Formula, Space group, experiment, Method, net magnetic moment μ [μB per atom]
tetragonal BaSrMnCu2As2O2, I4mm, -, DFT-r2SCAN, 0.4
trigonal CuSbTeO6, P-31c, -, r²SCAN+U, 0.0
tetragonal Ni14AlSb, P4/mmm, -, DFT-r2SCAN, 0.5
monoclinic Nb2NiSe4, C2/m, -, DFT-r2SCAN, 0.0
orthorhombic Fr3TcO4, Pmn21, -, r²SCAN+rVV10, 0.0
orthorhombic La3PdSi2, Pnma, -, DFT-r2SCAN, 0.2
tetragonal La4CoCu3, P4/mmm, -, DFT-r2SCAN, 0.0
Li4MgRh3O8, R-3m, -, DFT-r2SCAN, 0.0
Eu2RuH6, Fm-3m, -, DFT-r2SCAN, 1.6
lammerite (Cu3(AsO4)2), -, -, DFT-r2SCAN, 0.0
orthorhombic La2Zn3Si, Fmmm, -, DFT-r2SCAN, 0.1
monoclinic BaCaFeN2, C2/m, -, DFT-r2SCAN, 0.0
Ni3VS4, P-43m, -, DFT-r2SCAN, 0.4
orthorhombic La3OsO7, Cmcm, -, DFT-r2SCAN, 0.0
tetragonal MgCdMnCl6, P42nm, -, r²SCAN+U, 0.0
orthorhombic CoNiSi, Pnma, -, DFT-r2SCAN, 0.2
orthorhombic EuRhIn, Pnma, "saturation moment per atom 2.233 μB (4 K, magnetisation at 5.5 T)", DFT-r2SCAN, 2.3
Y12Ni6Pd, Im-3, -, DFT-r2SCAN, 0.2
BiCr2TiO8, Cmmm, -, r²SCAN+U, 0.4
monoclinic K3CdF7, Cm, -, DFT-r2SCAN, 0.0
trigonal CsCdMn2Br8, P-3, -, r²SCAN+U+rVV10, 0.8
hexagonal SrPdBi, P63/mmc, -, r²SCAN+rVV10, 0.0
Cr2ZnC, P63/mmc, -, DFT-r2SCAN, 0.0
CeY3(BO3)4, R32, -, r²SCAN+U, 0.1
rhombohedral Na3Bi3USe8, R-3m, -, r²SCAN+rVV10, 0.0
monoclinic Li3UV2S6, C2/m, -, DFT-r2SCAN, 0.6
orthorhombic MgCoPdO4, Imma, -, r²SCAN+U, 0.0
tetragonal CrCo3Ni4, I4/mmm, -, DFT-r2SCAN, 1.2
linarite (PbCu(SO4)(OH)2), -, -, r²SCAN+rVV10, 0.1
monoclinic RbSrRu2O8, C2/m, -, DFT-r2SCAN, 0.2
orthorhombic CsPu2F7, Cmmm, -, r²SCAN+U, 0.0
monoclinic KCuVCl6, C2, -, r²SCAN+U+rVV10, 0.1